- In3AlAs4 (R3m), -1.5% biaxial strain in the (0001) plane: DFT (PBEsol) (remark: doubtful: so small a gap may close between the k-points) theoretical energy band gap 0.08 eV
- CuAlCr4S8 (F-43m): PBE0 theoretical energy band gap 2.28 eV
- Ga4ScAlN6 (Cm), -2.4% uniaxial strain along [001]: DFT-LDA theoretical energy band gap 2.45 eV
- TiMo3Ge8 (Pm), uniaxial [100] strain of -2%: DFT (PBEsol) theoretical energy band gap 0.00 eV
- LiCNi3 (Pm-3m): AM05 theoretical energy band gap 0.00 eV
- Sn4PtTe10 (P-3m1), at 4 GPa: rev-vdW-DF2 theoretical energy band gap 0.00 eV
- CsRbCl8 (Pc): AM05 theoretical energy band gap 2.48 eV
- Hf2Zr3Se10 (R-3m): DFT (PBE) theoretical energy band gap 0.00 eV
- Sn2GeSiO8 (C2), +1.5% biaxial (100) strain at constant perpendicular cell length: HSE06@PBE theoretical energy band gap 4.45 eV
- anatase-type ZrO2 (I41/amd), +1% uniaxial strain along [001], other dimensions held: DFT (PBE) theoretical energy band gap 3.81 eV [experimental value: ZrO2 (phase not stated): band gap = 5.8 eV (gate oxide)]
- SnGeSi2O8 (Immm): PBE+D3 theoretical energy band gap 2.47 eV
- MgZnO2 (P3m1), -4.5% biaxial (0001) strain at constant perpendicular cell length: DFT (PBE) theoretical energy band gap 2.03 eV [experimental value: MgZnO2 (alloy, P63mc): band gap = 4.5 eV (film)]
- Y2Mg3Ag5 (Amm2): optB88-vdW theoretical energy band gap 0.00 eV
- AuSbAsCl (P3m1), at 2 GPa: PW91 theoretical energy band gap 0.00 eV
- HfSnTe4 (I-4): PBE0@PBE theoretical energy band gap 1.54 eV
- In8Te2Se5S, sheet, -1.5% uniaxial strain in its plane, at right angles to a shortest lattice vector: HSE06@PBE theoretical energy band gap 2.34 eV
- Cd2ZnS3 (C2), ε_biax = -1% in the (001) plane: DFT (PBE) theoretical energy band gap 1.37 eV
- Mg2SSe (P3m1), uniaxially strained by +2% along [0001], zero transverse strain: GW (G₀W₀@PBE) theoretical energy band gap 4.27 eV
- α-caesium tin iodide, uniaxial [111] strain of +2.4%: GLLB-SC theoretical energy band gap 0.82 eV
- AlIn3Bi4 (P-43m): HSEsol theoretical energy band gap 0.00 eV
- CdMnTe2 (I-42d), at 1.5 GPa: DFT (PBEsol) theoretical energy band gap 0.00 eV [experimental value: CdMnTe2 (alloy, F-43m) at ambient pressure: band gap = 2.1 eV (293 K, optical absorption edge)]
- Ca2MgHgN2I2 (Cmm2): HSE06@PBE theoretical energy band gap 1.91 eV
- CaPbTi2O6 (P4mm): GW (G₀W₀@PBE) theoretical energy band gap 3.83 eV
- KLaHf2O6 (Amm2): WC theoretical energy band gap 3.46 eV
- Pb3Ge2Se5 (R-3m): r2SCAN+rVV10 theoretical energy band gap 0.30 eV [experimental value: Pb0.6Ge0.4Se (alloy, Fm-3m): band gap = 0.4 eV (295 K, optical absorption edge)]
- Nb4VC5 (R-3m), at 6 GPa: r2SCAN meta-GGA theoretical energy band gap 0.00 eV
- orthorhombic MnCoSi (Pnma), +1.5% shear strain between [010] and [100]: DFT (PBE) theoretical energy band gap 0.00 eV
- HfVSe4 (Cmmm): DFT (PBEsol) theoretical energy band gap 0.00 eV
- WSSe (P-6m2), on the lattice of ReSSe: HSE06 hybrid DFT theoretical energy band gap 1.31 eV [experimental value: WSSe (P3m1): optical gap = 1.9 eV (film, 1 layer, 0 K, photoluminescence)]
- SnC3 (P-4m2), +1.6% uniaxial strain along [001], other dimensions held: PW91 theoretical energy band gap 0.21 eV
- Sn2PtS3Se3 (Cm), ε_biax = +2.4% in the (001) plane: r2SCAN+rVV10 theoretical energy band gap 0.92 eV
- wurtzite indium monoantimonide (P63mc): HSE06 hybrid DFT theoretical energy band gap 0.23 eV [experimental value: InSb (cubic, F-43m): band gap = 0.18 eV (300 K)]